* beta-Si3N4 (space group P63/m), (0001) surface, 5.8 Å film: PBEsol electron affinity (EA) 3.93 eV; vs expt.: Si3N4 (amorphous): electron affinity 2.1 eV
* monoclinic zirconia (space group P21/c), (001) face, 10.6 Å slab: HSE06@PBE electron affinity (EA) 2.54 eV; vs expt.: ZrO2 (phase not stated): electron affinity 2.4 eV
* rock-salt BaSe (space group Fm-3m), (110) surface, 11.6 Å film: r²SCAN electron affinity (EA) 2.03 eV; vs expt.: BaSe (cubic, Fm-3m): electron affinity 0.95 eV (298 K)
* Bi2Se2Te, neutral Se_Te defect in a sheet, calculated in a cell of 35 atoms: revPBE+D3(BJ) electron affinity (EA) 4.82 eV
* ordered Ga0.5Al0.5N, thin (11-20)-oriented layer, thickness of about 8 Å, with substitution of the outermost Ga by B: PBEsol electron affinity (EA) 3.25 eV
* YLiSi (space group P-62m), (10-10) face, 6.0 Å slab: optB88-vdW electron affinity (EA) 2.95 eV
* InGaSSe (space group R3m), sheet, 3 layers: LDA (remark: doubtful) electron affinity (EA) 4.19 eV
* M'-yttrium tantalate, (010) face, 5.5 Å slab: PBE electron affinity (EA) 2.96 eV
* ordered Mg2Si0.5Ge0.5 (space group R-3m), (11-20) face, 9.0 Å slab: PBEsol electron affinity (EA) 3.43 eV
* 2H-gallium arsenide, (10-10) face, 14.1 Å slab: PBE+D3 electron affinity (EA) 4.24 eV; vs expt.: GaAs (F-43m): electron affinity 4.07 eV (300 K)
* GeSi2N4 (space group P21/m), (010) surface, 7.4 Å film: SCAN electron affinity (EA) 4.88 eV
* ordered Si0.5Ge0.25Sn0.25 (space group R3m), (11-20) face, slab thickness 10.3 Å, H-passivated: MS2 electron affinity (EA) 3.38 eV
* CdMnSe2 (space group R3m), (11-20) face, 6.4 Å slab: PBE electron affinity (EA) 4.45 eV
* arsenic triselenide (space group C2/m), nanosheet, 1 monolayer: SCAN electron affinity (EA) 4.42 eV
* Ge2STe (space group Cm), (010) surface, 8.1 Å film: PBEsol electron affinity (EA) 4.08 eV
* SrCa2F6 (space group P-3m1), (10-10) surface, 13.6 Å film: HSE06@PBE electron affinity (EA) 1.18 eV
* SnGe4STe4 (space group Cm), (010) surface, 6.3 Å film: WC electron affinity (EA) 4.27 eV
* ordered SrZr0.5Ti0.5O3 (space group I4/m), (100) face, 11.2 Å slab: PBE electron affinity (EA) 3.06 eV
* chromium tribromide, nanosheet: HSEsol electron affinity (EA) 4.30 eV
* 4H-germanium (space group P63/mmc), (0001) face, slab thickness 6.6 Å, H-passivated: r²SCAN electron affinity (EA) 3.75 eV
* theta-Al2O3 (space group C2/m), (100) surface, 17.2 Å film: PBEsol electron affinity (EA) 2.52 eV; vs expt.: Al2O3 (amorphous): electron affinity 3 eV
* platinum disulfide (space group P-3m1), nanosheet, 1 monolayer: r2SCAN+rVV10 electron affinity (EA) 4.61 eV
* orthorhombic germanium selenide, nanosheet, number of layers: 2: rev-vdW-DF2 electron affinity (EA) 3.73 eV; vs expt.: GeSe (Pnma): electron affinity 4.27 eV (ionisation energy less the band gap)
* Ga3As2P (space group I-4m2), (100) face, 6.0 Å slab: PBE electron affinity (EA) 4.75 eV